DFT-HSE06 gives Sr2SbI (Fd-3m, cubic) a computed smallest direct band-gap energy Eg,dir of 1.70 eV.
PBEsol+DMFT at 600 K gives α-MnS a share of the density of states projected onto magnetic ions at the poorer edge of that gap of 0.0 %.
r2SCAN+U+rVV10 gives rubidium manganese tungsten bromide (RbMnWBr6) (Pmma, orthorhombic) an E_f of -1.11 eV/atom.
DFT-r2SCAN predicts that BaSrCe2O6 (Pmn21) has an E_f of -3.42 eV/atom.
DFT-PBE predicts that scandium gold oxide (Sc3AuO) (Pm-3m, cubic) has a mass density of 6.89 g/cc, an E_coh per atom of 5.31 eV/atom and a DOS at the Fermi level of 0.80 per eV per atom.
DFT-r2SCAN gives barium lead fluoride (BaPb2F6) (P-3m1, trigonal) a net spin moment of 0.00 μ_B/atom.
r2SCAN+rVV10 predicts that iron niobium oxide (FeNbO4) (I-4m2, tetragonal) has a computed smallest direct band-gap energy Eg,dir of 1.47 eV. When FeNbO4 (alloy, Pbcn) is measured, the band gap is 2.08 eV (photoelectrochemical spectral response).
DFT-PBE gives tantalum manganese cobalt boride (Ta2MnCo5B2) (P4/mbm, tetragonal) a net spin moment of 0.46 μ_B/atom.